{"compound": "ordered GeS0.4Se0.2Te0.4", "space_group": "C2/m", "method": "PET-OMat-S (machine-learned potential)", "volume [Å³ per atom]": 23}
{"compound": "monoclinic Ag2CO3", "system": "uniaxial strain ε = +1.5% along [100]", "method": "LAK", "volume [Å³ per atom]": 13, "observed": "unstrained Ag2CO3 (P21/m): volume = 12.57 Å³/atom (diffraction)"}
{"compound": "lanthanum platinum aluminum silicide (La2Pt4Al3Si)", "space_group": "P-4m2", "method": "DFT (PBEsol)", "volume [Å³ per atom]": 19}
{"compound": "Mg2HfTiN4", "space_group": "P-1", "system": "P-1 order", "method": "hybrid DFT (HSE06)", "volume [Å³ per atom]": 10}
{"compound": "Hf4AlC2As", "space_group": "P-6m2", "method": "MACE-MPA-0 (machine-learned potential)", "volume [Å³ per atom]": 16}
{"compound": "barium zinc uranium oxide (Ba2ZnUO6)", "space_group": "Fm-3m", "method": "DFT (PBEsol)", "volume [Å³ per atom]": 15}
{"compound": "Sb2S2Se", "space_group": "Immm", "method": "MACE-MPA-0 (machine-learned potential)", "volume [Å³ per atom]": 28}
{"compound": "sodium indium chloride (Na3InCl6)", "space_group": "R-3", "method": "PET-OMAD-S+D3(BJ) (machine-learned potential)", "volume [Å³ per atom]": 24}
{"compound": "scrutinyite (PbO2)", "system": "under 8 GPa", "method": "DFT (PBEsol)", "volume [Å³ per atom]": 13, "observed": "PbO2 (Pbcn) at ambient pressure: volume = 13.49 Å³/atom (diffraction)"}
{"compound": "LaAu", "space_group": "Pnma", "method": "DFT (PBEsol)", "volume [Å³ per atom]": 26}
{"compound": "TiPt2SSe5", "space_group": "P3m1", "system": "+2% isotropic strain within the (0001) plane", "method": "r2SCAN+D3(BJ)", "volume [Å³ per atom]": 21}
{"compound": "BiH3", "space_group": "Ama2", "method": "PBEsol+D3(BJ)", "volume [Å³ per atom]": 15}